monoclinic lead tin telluride (Pb₅SnTe₆) (P2/m, no. 10), sulfur at the tellurium position (site 2 of 4), 1 out of 12 by r²SCAN (remark: doubtful: the cells may differ in a second way, such as a distortion that only some of them made, so their differences needn't come from the stated change) → lattice constant a 7.973 Å, lattice constant b 4.564 Å, lattice constant c 11.26 Å, mean distance from the doped site to its 6 nearest neighbours 3.136 Å, change in volume per atom -0.888 %
gold cobalt fluoride (AuCoF₆), nickel at the cobalt position in a sheet, 1 out of 4 by BEEF-vdW → electron affinity 7.91 eV
monoclinic Ba₂YB₂O₆Cl (P2₁/m, no. 11), neutral vacant barium site (11-fold site), calculated in a cell of 48 atoms by RS-DDH → computed widest gap near the Fermi level 5.039 eV, computed gap between filled and empty levels 1.466 eV, net spin moment of the cell 2 μB, largest spin moment on one atom 0.403 μB
tetragonal calcium rhodium silicide (CaRh₂Si₂) (I4/mmm, no. 139), (100) surface, 4.0-Å-thick slab by r2SCAN+SOC (remark: doubtful: it includes the strain energy of another functional's geometry) → surface energy 1.76 J/m²
Pt5Al (P-62m) by PBEsol → volume 14.8 Å³ per atom
monoclinic ordered PbS₀.₇₅Se₀.₂₅ (P2/m, no. 10), neutral vacant sulfur site (site 2 of 3), 32-atom supercell, referenced to the pure elements by rVV10 → defect formation energy 2.47 eV
WSTe, iodine at the sulfur position in a sheet, 1 out of 12 by HSE06 → computed widest gap near the Fermi level 1.377 eV, computed gap between filled and empty levels 0.000 eV
hexagonal zirconium cobalt phosphide (Zr₂Co₁₂P₇) (P6̄, no. 174), selenium at the phosphorus position (site 1 of 3), 1 out of 14 by PBEsol+DMFT → largest lasting moment of a d shell in the paramagnet 0.367 μB, largest instantaneous moment of a d shell 1.428 μB
orthorhombic intermetallic LaYNiCu(010) slab (Amm2, no. 38), 11.3-Å-thick slab by r²SCAN → density of states within about 0.2 eV of the Fermi level 0.785 states/eV per atom
cubic magnesium oxide (MgO₂) (Pa3̄, no. 205), selenium at the oxygen position, 1 out of 32 by SOGGA → computed widest gap near the Fermi level 2.932 eV, computed gap between filled and empty levels 2.932 eV [lab value: MgO2 (Pa-3): optical gap 4.41 eV (nanostructure, UV-Vis absorption)]
triclinic ordered Hf₀.₅Ti₂.₅N₂ (P1̄, no. 2), carbon at the nitrogen position (next to 1 Hf and 5 Ti), 1 out of 12 by GAM (remark: doubtful: it includes the strain energy of another functional's geometry) → substitution energy 1.39 eV
A15 V₃Pt (Pm3̄n, no. 223), palladium at the vanadium position, 1 out of 24 by PBEsol → density of states within about 0.4 eV of the Fermi level 1.147 states/eV per atom
orthorhombic Ti₂BN (Cmcm, no. 63), neutral vacant nitrogen site, 32-atom supercell, referenced to the pure elements by r2SCAN+rVV10 → defect formation energy 3.96 eV
1T-CrTe₂, isolated sheet, 2-layer slab by rev-vdW-DF2 → mean distance to the nearest neighbour 2.685 Å, height between the outermost atoms 9.294 Å, mean spacing of the layers 6.111 Å
monoclinic ordered Ba₀.₅Sr₁.₅LaO₃ (C2, no. 5) by TM → density of states within about 0.4 eV of the Fermi level 0.269 states/eV per atom
tetragonal silver chloride (AgCl) (P4₂/mnm, no. 136), (100) surface, 7.1-Å-thick slab by HSE06 → computed band gap 2.99 eV [lab value: bulk AgCl (Fm-3m): band gap 3.2 eV (298 K)]